Calculated properties

[GGA-PBE] ordered Mg0.5Cd0.5Te in Cm: shortest distance from Cd to another atom = 2.859 Å
[PET-OMAD-S (machine-learned potential)] CsCl in Pm-3m (remark: without LO-TO splitting): highest zone-center phonon frequency = 91 cm⁻¹ [observed: CsCl (Pm-3m): highest zone-centre phonon 101 cm⁻¹ (film, far-infrared transmission)]
[GGA-PBE] Sc2InAl2N5 in R-3m, -1% uniaxial strain along [0001]: energy relative to the unstrained cell = 1.363 meV/atom, uniaxial stress, positive in tension = -4.098 GPa
[GGA-PBE] BaAg2ZrTe4 in Cmm2, +0.5% uniaxial strain along [010]: computed band gap = 1.3 eV
[r2SCAN+D3(BJ)] 2H-CuInO2 in P63/mmc, +3.6% biaxial strain in the (0001) plane: computed band gap = 0.7 eV
[GGA-PBE] CdPb3S2Te2 in P4/mmm: volume = 30 Å³ per atom
[r2SCAN+D3(BJ)] Li2AgF3 in Immm, at a pressure of 4.5 GPa: computed smallest direct gap = 3.181 eV
[GGA-PBEsol] SnZrSrBaO6 in F-43m, uniaxially strained by +1.5% along [001]: energy relative to the unstrained cell = 2.582 meV/atom, uniaxial stress, positive in tension = 3.765 GPa